{"compound": "AlPt2", "space_group": "P6_3/mmc, #194", "expt.": "AlPt2 (Pmma): formation enthalpy -264 kJ/mol (quoted from the de Boer 1988 and Pretorius 1991 compilations)", "method": "DFT (PBEsol)", "formation energy [eV atom⁻¹]": -0.81}
{"compound": "Sb8S9", "space_group": "R-3m", "method": "rev-vdW-DF2", "formation energy [eV atom⁻¹]": -0.30}
{"compound": "InZr4Sc", "space_group": "Cmmm, #65", "method": "rev-vdW-DF2", "formation energy [eV atom⁻¹]": -0.17}
{"compound": "CsKPdSi2", "space_group": "P-6m2", "method": "HSE06 hybrid DFT", "formation energy [eV atom⁻¹]": -0.06}
{"compound": "Ca8Zn6CdIn", "space_group": "Cmmm", "method": "PET-OMat-S (machine-learned potential)", "formation energy [eV atom⁻¹]": -0.29}
{"compound": "Mg4Cd2S5Se", "space_group": "P3m1, #156", "method": "DFT (PBEsol)", "formation energy [eV atom⁻¹]": -1.12}
{"compound": "Ga6PtSr", "space_group": "P4/mmm, #123", "method": "DFT-LDA", "formation energy [eV atom⁻¹]": -0.54}
{"compound": "Pt3Pd9Hf2Sc2", "space_group": "C2/m, #12", "method": "PET-OMat-S (machine-learned potential)", "formation energy [eV atom⁻¹]": -0.95}